Calculated properties

At the rev-vdW-DF2 level, Pd3Au3Sb2 (R-3m) (remark: doubtful: it includes the strain energy of another functional's geometry) shows a ΔEf of -0.09 eV atom⁻¹.

According to TPSS, rhombohedral ZnScInO4 (R3m) (remark: doubtful: it includes the strain energy of another functional's geometry) has a ΔEf of -2.19 eV atom⁻¹.

According to DFT-PBEsol, Ga4Al2P3As3 (P3m1) has a ΔEf of -0.39 eV atom⁻¹.

At the DFT-PBE level, orthorhombic Al8Ni2TbEr (Cmmm) shows a ΔEf of -0.38 eV atom⁻¹.

When AuZn3 (Pm-3n) is measured, the formation enthalpy is -93.8 kJ/mol (298 K). According to DFT-PBEsol, AuZn3 (P-6m2) has a ΔEf of -0.08 eV atom⁻¹.

According to SevenNet-0 (machine-learned potential), monoclinic ordered Ge1.5Sn1.5N4 (Cc) has a ΔEf of 0.09 eV atom⁻¹.

At the DFT-PBE level, cubic GaIn3Br3 (Pm-3m) shows a ΔEf of -0.52 eV atom⁻¹.

According to DFT-PBEsol, orthorhombic NiNaKF4 (Fmm2) (remark: doubtful: it includes the strain energy of another functional's geometry) has a ΔEf of -2.26 eV atom⁻¹.

According to DFT (LDA), Cr3AlN (Pm-3m) has a ΔEf of -0.51 eV atom⁻¹.

At the AM05 level, monoclinic ordered Ge1.5Si1.5N4 (Pm) (remark: doubtful: it includes the strain energy of another functional's geometry) shows a ΔEf of -0.61 eV atom⁻¹.

When SiO2 (P42/mnm) is measured, the formation enthalpy is -874.4 kJ/mol, or -3.0207 eV/atom (stishovite, 298 K). At the PW91 level, rutile-type silica (remark: doubtful: it includes the strain energy of another functional's geometry) shows a ΔEf of -2.61 eV atom⁻¹.

According to DFT-r2SCAN, trigonal Zr2S2SeTe (P3m1) (remark: doubtful: it includes the strain energy of another functional's geometry) has a ΔEf of -1.33 eV atom⁻¹.

At the DFT-PBEsol level, rhombohedral PbCdPt3Ca3 (R-3m) shows a ΔEf of -0.24 eV atom⁻¹.

At the LAK level, monoclinic PdHfS4 (P2/m) (remark: doubtful: it includes the strain energy of another functional's geometry) shows a ΔEf of -0.96 eV atom⁻¹.

At the DFT-PBEsol level, orthorhombic ordered Zr0.75Ti0.25O2 (Pmm2) shows a ΔEf of -3.39 eV atom⁻¹.

At the optB88-vdW level, AgIn (R-3m) shows a ΔEf of 0.04 eV atom⁻¹.

At the DFT-PBE level, orthorhombic AlIn4BAs6 (C222) shows a ΔEf of -0.13 eV atom⁻¹.

At the DFT-r2SCAN level, RuNi2Cu (P-6m2) (remark: doubtful: it includes the strain energy of another functional's geometry) shows a ΔEf of 0.14 eV atom⁻¹.

At the rSCAN level, tetragonal ZrSc2BaO6 (P4/mmm) shows a ΔEf of -3.22 eV atom⁻¹.

According to DFT-PBEsol, orthorhombic WVO5 (Pmn21) has a ΔEf of -2.38 eV atom⁻¹.

According to PET-OMAD-S (machine-learned potential), orthorhombic MoTiSi4 (F222) has a ΔEf of -0.61 eV atom⁻¹.

According to PBE+D3, trigonal ordered Mg0.5Zn0.5Te (P3m1) has a ΔEf of -0.63 eV atom⁻¹.

When VO2 (P21/c) is measured, the formation enthalpy is -713 kJ/mol (298 K). At the SCAN level, orthorhombic VO2 (vanadium dioxide) (Pnma) (remark: doubtful: it includes the strain energy of another functional's geometry) shows a ΔEf of -2.63 eV atom⁻¹.

According to MACE-MPA-0 (machine-learned potential), triclinic Si3GeP4SeO (P1) has a ΔEf of -0.46 eV atom⁻¹.

At the SCAN level, cubic HfSrBaGeO6 (F-43m) shows a ΔEf of -3.14 eV atom⁻¹.

At the PBE+U level, rhombohedral MnK2Si3O9 (R3) shows a ΔEf of -2.79 eV atom⁻¹.

According to MACE-MPA-0 (machine-learned potential), monoclinic Bi2Ca2O5 (P21/c) has a ΔEf of -2.12 eV atom⁻¹.

At the SevenNet-0+D3(BJ) (machine-learned potential) level, monoclinic InGaO3 (Cm) shows a ΔEf of -1.73 eV atom⁻¹.

According to rev-vdW-DF2, WSnSe4 (P3m1) has a ΔEf of -0.21 eV atom⁻¹.

Experiment gives WS2 (P63/mmc) a formation enthalpy of -259.4 kJ/mol (thermochemical tables). At the r2SCAN+rVV10 level, WS2 (R-3m) (remark: doubtful: it includes the strain energy of another functional's geometry) shows a ΔEf of -0.65 eV atom⁻¹.

At the DFT-PBE level, GdErV2O8 (I-4m2) shows a ΔEf of -2.94 eV atom⁻¹.

According to DFT-PBEsol, triclinic NbNaOH3 (P-1) (remark: doubtful: it includes the strain energy of another functional's geometry) has a ΔEf of -0.62 eV atom⁻¹.